Within PBE+D3(BJ), LiOH [P4/nmm] (+1.5% uniaxial strain along [100]) is found to have a c lattice constant of 4.034 Å, a density ρ of 1.583 g/cm3, a mean distance to the closest neighbouring atom of 1.294 Å and a mean lateral strain ε$_{lat}$ of -0.462 %. When unstrained LiOH (P4/nmm) is measured, the density is 1.46 g/cm³ (293 K). When unstrained LiOH (tetragonal, P4/nmm) is measured, a = 3.56, c = 4.34 Å. tetragonal GeO$_2$ (-0.5% biaxial strain in the (001) plane) was studied in DFT (PBEsol), where its cell volume per atom equals 9.4 Å³/atom. In experiments on unstrained GeO2 (P42/mnm), the volume is 9.23 Å³/atom (diffraction). MoNi$_6$Si$_6$ [P6/mmm] was studied in MACE-MPA-0 (machine-learned potential), where its frequency of the lowest Γ-point optical mode (negative values denote imaginary frequencies) equals -53.82 cm-1. Within MEAM (force field), CoFe$_2$Mn [R-3m] (remark: without LO-TO splitting) is found to have an ω$_{max}$(Γ) of 287 cm-1. NaMgAs [P4/nmm] (+2.4% biaxial strain in the (001) plane) was studied in PBE0@PBE, where its theoretical energy gap equals 2.19 eV. MoW$_2$O$_9$ [Cmmm] (-2.25% uniaxial strain along [010]) was studied in DFT (PBE), where its theoretical energy gap equals 0.21 eV. Within DFT (PBEsol), CsGeI$_2$Br [Pmmm] (+1.6% biaxial strain in the (001) plane, other dimensions held) is found to have an E$_{strain}$ of 2.880 meV/atom and an average in-plane normal stress (+ tensile, − compressive) of 0.770 GPa. InAu$_4$Sb [F-43m] was studied in DFT (PBEsol), where its density ρ equals 14.05 g/cm3, its mean distance to the closest neighbouring atom equals 2.936 Å, its cell parameter a equals 7.853 Å and its mean Sb-site bond distance (CN = 16) equals 3.292 Å. Within DFT (PBEsol), SnPb$_4$Se$_5$ [R-3m] (+1% biaxial strain in the (0001) plane) is found to have a cell parameter a of 4.336 Å, a c lattice constant of 52.04 Å, a density ρ of 7.893 g/cm3, a mean distance to the closest neighbouring atom of 3.039 Å, a distance from selenium to the closest atom in its first coordination shell of 2.999 Å and a maximum first-shell bond length around selenium of 3.062 Å. WHfN$_2$ [P-6m2] (+1.2% biaxial strain in the (0001) plane) was studied in DFT (PBE), where its cell volume per atom equals 11.1 Å³/atom. AgHf$_2$ [I4/mmm] was studied in DFT (r2SCAN), where its DOS within ~0.2 eV of E$_F$ equals 0.353 states/eV per atom and its Fermi-surface average of v$_F$ equals 5.049 10⁵ m/s. Within PBE+D3(BJ), TaAlSe$_4$ [P2/m] (on the lattice of GaTaSe4) is found to have a mean distance to the closest neighbouring atom of 2.546 Å and a mean Al-site bond distance (CN = 6) of 2.576 Å. Within PBE+D3(BJ), zinc-blende GaN [F-43m] (remark: doubtful: it includes the strain energy of another functional's geometry) is found to have an energy difference ΔE with respect to the wurtzite phase of 4.85 meV/atom. Within DFT (r2SCAN), Ti$_2$N$_2$O [Cmc2$_1$] is found to have a frequency of the lowest Γ-point optical mode (negative values denote imaginary frequencies) of 116.2 cm-1. Nb$_2$CN [P3m1] (+1.5% biaxial strain in the (0001) plane) was studied in DFT (PBEsol), where its cell parameter a equals 3.315 Å, its c lattice constant equals 5.640 Å, its density ρ equals 6.553 g/cm3, its mean distance to the closest neighbouring atom equals 2.019 Å, its distance from niobium to the closest atom in its first coordination shell equals 2.017 Å and its maximum first-shell bond length around niobium equals 2.078 Å. Within DFT (PBE), Li$_6$O$_2$ClBr [P4/mmm] (+3.6% uniaxial strain along [001], other dimensions held) is found to have a static k value of 17.7. Within DFT (PBEsol), NiCoFe$_2$ [P2/m] (remark: doubtful) is found to have a DOS within ~0.2 eV of E$_F$ of 1.025 states/eV per atom and an electron spin polarization in an energy window around E$_F$ of -33.65 %. Within DFT (PBE), Zn2SSe [Cm] is found to have a cell volume per atom of 21.7 Å³/atom. Within DFT (PBEsol), HfZrCN [R3m] is found to have a formation energy of -1.53 eV/atom. Within DFT (r2SCAN), δ′-NbN (-1% uniaxial strain along [0001]) is found to have a DOS within ~0.2 eV of E$_F$ of 0.186 states/eV per atom, a Fermi-surface average of v$_F$ of 4.576 10⁵ m/s, an E$_{strain}$ of 2.073 meV/atom and a uniaxial normal stress (compression negative) of -5.843 GPa. Pb$_2$SSe [P3m1] was studied in DFT (PBE), where its harmonic average of the effective mass of holes over crystal directions equals 0.269 m_0, its elastic modulus C$_{11}$ equals 48.09 GPa, its elastic modulus C$_{12}$ equals 50.22 GPa, its elastic modulus C$_{13}$ equals 10.74 GPa and its elastic modulus C$_{33}$ equals 52.41 GPa. Within DFT (PBEsol), GeSi$_3$O$_8$ [Immm] (+1.5% biaxial strain in the (001) plane, other dimensions held) is found to have a static k value of 12.6. Within DFT (PBE), Ag5AuSn2 [Pmm2] is found to have a DOS within ~0.2 eV of E$_F$ of 0.301 states/eV per atom. Within HSE06@PBE, spinel Zn$_2$SiO$_4$ is found to have a theoretical energy gap of 4.54 eV. When Zn2SiO4 (willemite, R-3) is measured, the band gap is 5.4 eV. Within PBE0@PBE, Al2CO [P-6m2] (at 3 GPa) is found to have a theoretical min. direct gap of 3.727 eV. NaMnSb [P4/nmm] (+2% uniaxial strain along [110], other dimensions held) was studied in CHGNet 0.3.0 (machine-learned potential), where its E$_{strain}$ equals 1.305 meV/atom and its uniaxial normal stress (compression negative) equals 0.871 GPa. rock-salt BaS [Fm-3m] was studied in hybrid DFT (HSE06), where its theoretical min. direct gap equals 3.412 eV. Measurements on BaS (Fm-3m) find a smallest direct gap of 3.94 eV (NaCl structure, 2 K, at X). Within DFT (PBEsol), NbTaLi$_2$O$_6$ [R3] (at 4 GPa) is found to have a volume change of -2.978 %. Na$_6$O$_2$BrI [P4/mmm] (+1% biaxial strain in the (100) plane, other dimensions held) was studied in DFT (PBE), where its CBM effective mass equals 0.29 m_0. Within MS2, HfGeSi2O8 [I-4m2] (remark: doubtful: it includes the strain energy of another functional's geometry) is found to have a formation energy of -2.64 eV/atom. Cd$_3$Se$_2$Te [P3m1] (P3m1 order with 33% unlike pairs) was studied in DFT (r2SCAN), where its cell parameter a equals 4.441 Å, its c lattice constant equals 21.76 Å, its density ρ equals 5.565 g/cm3 and its mean distance to the closest neighbouring atom equals 2.687 Å. Within DFT (PBEsol), VHf$_3$O$_8$ [C2/m] (+1% uniaxial strain along [010]) is found to have a cell volume per atom of 11.8 Å³/atom.